[r2SCAN+U] Fe2Ca7O10 (space group P-1): ΔEf = -2.8 eV atom⁻¹
[DFT (r2SCAN)] AlZr (space group R-3m): ΔEf = -0.5 eV atom⁻¹ [experimental value: AlZr (Cmcm): formation enthalpy -106 kJ/mol (Knudsen effusion)]
[DFT (PBE)] TiLi2TeO6 (space group Pnn2): ΔEf = -2.0 eV atom⁻¹
[DFT (r2SCAN)] Na4UO5 (space group I4/m): ΔEf = -2.5 eV atom⁻¹ [experimental value: formation enthalpy -2456.6 kJ/mol (298.15 K, weighted average, selected value, solution calorimetry)]
[DFT (r2SCAN)] MnRb2Cl6 (space group Fm-3m): ΔEf = -1.7 eV atom⁻¹
[DFT (r2SCAN)] Gd4N3H2F (space group R3m): ΔEf = -1.8 eV atom⁻¹
[r2SCAN+U] FeBaO3 (space group C2/m): ΔEf = -2.1 eV atom⁻¹
[DFT (r2SCAN)] Rh2O3 (space group Pbca): ΔEf = -0.9 eV atom⁻¹ [experimental value: Rh2O3 (phase not stated): formation enthalpy -383 kJ/mol (298 K)]
[DFT (r2SCAN)] Tm2Tc2O7 (space group Fd-3m): ΔEf = -2.8 eV atom⁻¹
[DFT (PBE)] Hf4GaSe4S4 (space group F-43m): ΔEf = -1.3 eV atom⁻¹
[hybrid DFT (HSE06)] TlNbWO6 (space group Ima2): ΔEf = -2.2 eV atom⁻¹
[HSEsol] Cs2AgIBr2 (space group Cmc21): ΔEf = -1.3 eV atom⁻¹
[r2SCANh] beta-SbO2 (space group C2/c): ΔEf = -1.5 eV atom⁻¹ [experimental value: Sb2O4 (phase not stated): formation enthalpy -907.5 kJ/mol, or -1.568 eV/atom (298 K)]
[DFT (r2SCAN)] ZnBaO2 (space group P3121): ΔEf = -2.3 eV atom⁻¹
[DFT (r2SCAN)] NbLi3O4 (space group P3121): ΔEf = -2.6 eV atom⁻¹
[r2SCAN+U] Co3Ba3O8 (space group P21): ΔEf = -2.0 eV atom⁻¹